AgCu2I4 (P-42m), at 1 GPa / MACE-MPA-0 (machine-learned potential) / volume 32.1 Å³ per atom
zirconium(IV) sulfide (ZrS₂) (#166) / rev-vdW-DF2 / bulk modulus 36 GPa [measured: ZrS2 (P-3m1): bulk modulus 32.7 GPa (powder, synchrotron XRD without pressure medium)]